Simulation summary

crystal & space group & case & observed & method & remark & result \\
\hline
tetragonal BiAsF₁₀ & P4/m, tetragonal & - & - & SevenNet-0+D3(BJ) (machine-learned potential) & - & E_f -1.83 eV per atom \\
orthorhombic GeSi₃ & Cmcm, orthorhombic & - & - & DFT-r2SCAN & - & calculated electronic band gap 0.67 eV \\
TiMoN & Imma & - & - & DFT-PBEsol & - & volume 11.8 Å³ per atom \\
orthorhombic InS & Pnnm & (001) surface, 5.9 Å film & bulk InS (orthorhombic, Pnnm): band gap 1.9 eV & HSE06@PBE & - & calculated electronic band gap 1.38 eV \\
trigonal GeBi₂Sb₂Te₇ & P3m1, trigonal & - & - & vdW-DF2 & - & calculated largest gap near EF 0.412 eV; calculated occupied-unoccupied gap 0.412 eV \\
CdMnTe2 & P-3m1 & (11-20) surface, 6.2 Å film & - & DFT-PBEsol & - & electronic density of states near the Fermi level (within about 0.2 eV) 0.430 states/eV per atom; near-EF spin polarization 15.25 %; maximum spin magnetic moment on a single atom 4.119 Bohr magnetons \\
(010) monoclinic In₂GaAlP₄ surface & Cm, monoclinic & thickness t = 6.0 Å & - & DFT-r2SCAN & - & electron affinity χ 4.73 eV \\
trigonal Ge₂SbGaTe₅ & P3m1, trigonal & neutral Sb-on-Te antisite defect (SbTe) (next to 3 Ga), supercell size: 36 atoms & - & rVV10 & - & average outward breathing displacement of the defect's nearest neighbours 0.149 Å; largest displacement of a host atom 0.396 Å \\
(100) orthorhombic MnAs surface & Pnma, orthorhombic & thickness t = 8.1 Å & - & DFT-PBEsol & - & electronic density of states near the Fermi level (within about 0.2 eV) 0.643 states/eV per atom; near-EF spin polarization -19.53 %; maximum spin magnetic moment on a single atom 3.094 Bohr magnetons \\
monoclinic PdIrCo₃ & P2/m, monoclinic & - & - & DFT-PBE & doubtful: it includes the strain energy of another functional's geometry & mixing enthalpy with respect to R3̄m Ir₂Co₃ and R3̄m Pd₂Co₃ 27.97 meV per atom \\
triclinic TiSnSe₄O₁₂ & P1̄, triclinic & - & - & DFT-PBEsol & - & volume 14.4 Å³ per atom \\
(101) CuAl2-type Zr₂Ni surface & - & thickness t = 10.2 Å & - & PW91 & doubtful: it includes the strain energy of another functional's geometry & E_surf 1.92 J m⁻² \\
trigonal NiCu₂Al₃ & P3̄m1, trigonal & - & - & DFT-PBEsol & without LO-TO splitting & highest Γ-point phonon frequency 335 cm⁻¹ \\
MoTe₂ & - & two-dimensional structure & - & DFT-PBE & - & ionisation energy 4.78 eV \\
trigonal GaAlAsSb & P3m1, trigonal & - & - & DFT-PBEsol & - & volume 26.0 Å³ per atom \\
chalcopyrite CuBSe₂ & - & - & - & DFT (LDA) & - & E_f -0.14 eV per atom \\
(010) monoclinic Cu₂InAlO₄ surface & C2/m, monoclinic & thickness t = 4.6 Å & - & DFT-PBEsol & - & ⟨dNN⟩ 1.843 Å; slab thickness d between the centres of the outermost atoms 3.253 Å; shortest interatomic distance 1.759 Å \\
CaCH2O3Cl & C2/m & La substituting for Ca, 1 in 4 & - & HSE06@PBE & - & calculated largest gap near EF 3.782 eV; calculated occupied-unoccupied gap 1.302 eV; M_tot per cell 1 Bohr magnetons; maximum spin magnetic moment on a single atom 0.092 Bohr magnetons \\
monoclinic TaNbO₅ & Cm, monoclinic & - & - & DFT-PBE & doubtful & lattice constant a 8.601 Å; cell parameter along the c axis 5.849 Å \\
tetragonal SrCu₂As₂ & I4/mmm, tetragonal & neutral N interstitial (Nᵢ), supercell size: 25 atoms & - & DFT (LDA) & - & electronic density of states near the Fermi level (within about 0.4 eV) 0.338 states/eV per atom \\
(001) tetragonal CsSeO₄ surface & I4₁/amd, tetragonal & thickness t = 3.6 Å & - & DFT-PBEsol & - & electronic density of states near the Fermi level (within about 0.2 eV) 1.548 states/eV per atom \\
L12 AuCu₃ & Pm3̄m, cubic & neutral vacancy on the Cu sublattice (VCu), copper-rich, 32 atoms/cell & - & MACE-MPA-0 (machine-learned potential) & - & ΔEf 0.75 eV \\
TiNb2TaC4 & P2/m & neutral Ta vacancy, 32-atom cell, from the pure elements & - & optB86b-vdW & doubtful: it includes the strain energy of another functional's geometry & ΔEf 5.64 eV \\
1T-NiTe₂ & - & - & - & rev-vdW-DF2 & - & electronic density of states near the Fermi level (within about 0.4 eV) 0.544 states/eV per atom \\
(010) orthorhombic PtSi surface & - & thickness t = 5.5 Å & - & SevenNet-l3i5 (machine-learned potential) & - & E_surf 1.35 J m⁻² \\
(001) monoclinic HfNbO₄ surface & P2₁/c, monoclinic & thickness t = 5.3 Å & - & DFT (LDA) & - & vacuum work function 4.70 eV \\
monoclinic Ti₃GeO₈ & C2/m, monoclinic & - & - & rigid-ion Morse (force field) & - & volume 10.2 Å³ per atom \\
(111) cubic YTh₃ surface & Pm3̄m, cubic & thickness t = 11.5 Å & - & DFT-PBEsol & - & vacuum work function 3.69 eV \\
HfO2 & Pbca & (001) surface, 5.1 Å film & HfO2 (phase not stated): electron affinity 2.7 eV & DFT-PBEsol & - & electron affinity χ 4.30 eV \\
rhombohedral Ag₄AlGa₃O₈ & R3̄m, rhombohedral & - & - & SevenNet-l3i5 (machine-learned potential) & - & GH 46.00 GPa; aggregate Young's modulus Y (VRH) 124.6 GPa; elastic stiffness c11 221.2 GPa; elastic stiffness c12 77.70 GPa; elastic stiffness c13 81.42 GPa; elastic stiffness c33 401.4 GPa \\
rock-salt PbSe & Fm-3m & - & volume 28.71 Å³/atom (diffraction) & DFT-PBE & - & volume 29.9 Å³ per atom \\
orthorhombic MnP & Pnma, orthorhombic & - & saturation moment per atom 0.65 μB (saturation moment per Mn atom) & DFT-PBE & - & magnetization M 0.69 Bohr magnetons per atom \\